GFN1-xTB (tight binding) gives BC8 tin (+2% uniaxial deformation along [001], cell otherwise fixed) an energy relative to the unstrained structure of 2.705 meV atom⁻¹ and a uniaxial stress (+ tensile, − compressive) of 1.431 GPa. PBE predicts that the molybdenum chromium boride Mo₂CrB₂ [P4/mbm, tetragonal] has a highest spin magnetic moment among all atomic sites of 0.000 Bohr magnetons. WC gives ordered ZrMo₀.₅W₀.₅Si₄ [C222, orthorhombic] a DOS within ~0.4 eV of E_F of 0.313 states/eV per atom. r²SCAN gives hafnium diselenide [P2₁/c, monoclinic] ((100) plane strained biaxially by +2%) (remark: doubtful) an average electronic part of the relative permittivity of 11.27 and a mean long-wavelength refractive index of 3.357. When unstrained HfSe2 (P-3m1) is measured, the electronic permittivity is 8.05 (in the basal plane, infrared reflectivity) and the refractive index is 2.84 (at 589 nm, only one index listed). PBE predicts that Al₂BGaN₄ [Pm, monoclinic] has a conduction-band effective mass of 0.31 m_e. PET-OMAD-S (machine-learned potential) predicts that ordered Sn₀.₂Si₀.₃Ge₀.₅ [Cm, monoclinic] (remark: without LO-TO splitting) has a highest Γ-point phonon frequency of 442 cm-1. PBE gives the tantalum palladium sulfide Ta₂PdS₆ [C2/m, monoclinic] a DOS within ~0.2 eV of E_F of 0.131 states/eV per atom. LDA predicts that InGaPAs [P3m1] (+2.4% biaxial strain in the (0001) plane, other dimensions held) (remark: without LO-TO splitting) has a highest Γ-point phonon frequency of 314 cm-1. PET-OMAD-S+D3(BJ) (machine-learned potential) predicts that ordered Mg₀.₂₅Cd₀.₂₅Zn₀.₅Te [Pm, monoclinic] (remark: without LO-TO splitting) has a highest Γ-point phonon frequency of 282 cm-1. PET-OMat-S (machine-learned potential) gives layered hexagonal scandium nitride a volume per atom of 14 Å³ per atom. In the lab, ScN (Fm-3m) shows a volume of 11.39 Å³/atom (diffraction). r²SCAN predicts that O₄SiTe [Cmmm, orthorhombic] (remark: doubtful: it includes the strain energy of another functional's geometry) has a ΔH_f of -1.5 eV/atom. PBE+D3(BJ) gives the tin carbide SnC₇ [P4̄3m, cubic] a hole conductivity effective mass (directional harmonic mean) of 0.370 m_e. PW91 predicts that the hafnium niobium silicide HfNb₃Si₄ [Pmm2, orthorhombic] has a DOS within ~0.2 eV of E_F of 0.483 states/eV per atom. PBEsol gives silica [C2/c, monoclinic] (-4.5% uniaxial deformation along [010], cell otherwise fixed) a static dielectric constant of 4. In experiments on unstrained SiO2 (amorphous, fused silica), the static permittivity is 4 (DC). r²SCAN predicts that the Ta-Mo-Re compound TaMoRe₂ [P2/m, monoclinic] has a DOS within ~0.2 eV of E_F of 0.721 states/eV per atom and an average Fermi velocity of 5.606 10⁵ m/s. r2SCAN0 gives ordered Hf₀.₅Ti₀.₅SiO₄ [I4̄m2, tetragonal] a calculated band-gap energy of 5.1 eV.